DFT results

r2SCAN+rVV10 predicts that Pd4Hg4CdTe (P-4m2, No. 115) has a magnetic moment per atom of 0.00 μB/atom.
As measured, Cr2CoGa (phase not stated) has a saturation magnetisation of 0.0528 T (possibly incomplete atomic order). DFT (r2SCAN) predicts that Cr2CoGa (P3m1) has a maximum on-site magnetic moment of 3.10 μ_B, a J_s of 0.06 T and a magnitude of the spin polarization at the Fermi level of 47 %.
As measured, AgSbO3 (R-3) has an optical gap of 2.5 eV (at room temperature, by spectroscopic ellipsometry, on a pressed pellet). hybrid DFT (HSE06) predicts that ilmenite-type AgSbO3 has a calculated VBM–CBM gap of 1.80 eV.
DFT (r2SCAN) gives Nb12VO12 (Im-3m, No. 229) a volumetric mass density of 7.41 g/cm³, a ΔE vs. competing phases of 71 meV atom⁻¹, a cohesive energy of 6.70 eV atom⁻¹ and a DOS at the Fermi level of 0.26 per eV per atom.
DFT (r2SCAN) predicts that MnAl3Ge (Pmm2, No. 25) has a volumetric mass density of 4.22 g/cm³, a ΔE vs. competing phases of 91 meV atom⁻¹, a cohesive energy of 3.66 eV atom⁻¹ and a DOS at the Fermi level of 0.36 per eV per atom.
DFT (r2SCAN) gives ScCoGe (P-62m, No. 189) (remark: the magnetic order is undecided) a maximum on-site magnetic moment of 1.50 μ_B, a J_s of 0.00 T, a magnitude of the spin polarization at the Fermi level of 0.00 % and an energy change from FM to the most stable non-FM ordering of -35 meV per magnetic atom.
DFT (r2SCAN) gives the (0001) surface of Hf2ZrNi9 (R-3m) (no spin) a specific surface energy of 2.26 J/m2.
r2SCAN+rVV10 predicts that the Sn2Sb (0001) surface (R-3m, No. 166) has an IP of 5.00 eV.
DFT (r2SCAN) predicts that Mg3Cd2O5 (R-3m) has a magnetic moment per atom of 0.00 μB/atom.
DFT (r2SCAN) predicts that Ti2AuGa (Pmm2) has a volumetric mass density of 9.15 g/cm³, a ΔE vs. competing phases of 11 meV atom⁻¹, a cohesive energy of 4.40 eV atom⁻¹ and a DOS at the Fermi level of 0.56 per eV per atom.
r2SCANh predicts that Cu3BeO4 (P42/mmc, No. 131) has a magnetic moment per atom of 0.00 μB/atom.
r2SCAN+U gives AlCr4O12 (R3c) a calculated VBM–CBM gap of 2.04 eV.
DFT (r2SCAN) predicts that WFe3P2 (P21/m) has a volumetric mass density of 9.81 g/cm³, a cohesive energy of 5.06 eV atom⁻¹ and a DOS at the Fermi level of 0.431 per eV per atom.
DFT (r2SCAN) gives Be3SiB2 (I-42d, No. 122) a magnetic moment per atom of 0.00 μB/atom.
In the lab, GeS2 (amorphous) shows a shear modulus of 8.9 GPa and a Young's modulus of 20 GPa. r2SCAN+rVV10 gives GeS2 (Fd-3m) a G-modulus of 42 GPa and a Young's modulus of 102 GPa.
r2SCAN+rVV10 predicts that YZrAsS5 (P21/c, No. 14) has a formation enthalpy of -1.42 eV atom⁻¹.
DFT (r2SCAN) gives CeCoC (P21/c) an E(lowest non-altermagnetic order) − E(lowest altermagnetic order) of -32.4 meV per magnetic atom.
As measured, SiO2 (amorphous, fused quartz fiber) has a density of 2.2 g/cm³. As measured, SiO2 (phase not stated) has a cohesive energy of 424 kcal/mol, or 6.13 eV per atom. DFT (r2SCAN) predicts that SiO2 (I4/mcm) has a volumetric mass density of 2.58 g/cm³, a ΔE vs. competing phases of 445 meV atom⁻¹ and a cohesive energy of 6.03 eV atom⁻¹.
a learned potential, on a structure that the potential relaxed and DFT didn't predicts that LaRh4Al3Si (P4mm, No. 99) has a mean atomic volume of the structure optimised with a machine-learned potential and not with DFT of 15.74 Å3/atom, a MLIP formation energy (MLIP-relaxed structure, no DFT relaxation) of -1.031 eV atom⁻¹ and a ML-potential decomposition energy (negative if stable, structure relaxed by the potential and not by DFT) of 49 meV atom⁻¹.
r2SCAN+U gives Li2FeV(P2O7)2 (P1, No. 1) a calculated VBM–CBM gap of 1.39 eV.
DFT (r2SCAN) gives ThPaZr2Sb2 (I4mm) a formation enthalpy of -0.63 eV atom⁻¹.
r2SCAN+U predicts that CoNbF6 (I4/m) has a maximum on-site magnetic moment of 2.60 μ_B, a J_s of 0.00 T and an energy change from FM to the most stable non-FM ordering of -3 meV per magnetic atom.
DFT (r2SCAN) gives HfTa4C4As (P63/mmc, No. 194) an incompressibility of 274 GPa.
DFT (r2SCAN) gives Li2GeIrO6 (P2221, No. 17) a V/N of 9.8 Å3/atom.